Computed values

PBEsol run on ZrHfN (Cmmm, No. 65), periodic 1/1 multilayer finished: mean atomic volume = 15.4 Å³/atom
rev-vdW-DF2 run on ordered GeS0.25Se0.75 (Pm, No. 6) finished: mean atomic volume = 22.8 Å³/atom
rVV10 run on Bi2Te2S, sheet (remark: doubtful: it includes the strain energy of another functional's geometry) finished: formation energy = -0.24 eV per atom
PBEsol run on MoO3 (P4/nmm, No. 129) finished: mean atomic volume = 14.0 Å³/atom; vs measured: MoO3 (Pnma): volume 12.69 Å³/atom (diffraction)
PBEsol run on Pb2CSn (P-4m2, No. 115) finished: N(E) within ~0.4 eV of EF = 0.542 states/eV per atom
MACE-MPA-0 (machine-learned potential) run on NiCoIr2Ru4 (P4/mmm, No. 123), periodic 1/1 multilayer finished: mean atomic volume = 13.4 Å³/atom
PBE+D3 run on InTe, atomically thin sheet, 2L, parallel orientation, Te eclipsing Te finished: calculated Eg = 1.23 eV
PET-MAD-S 1.6 (machine-learned potential) run on WSiC2 (P6_3mc, No. 186) finished: formation energy = 0.23 eV per atom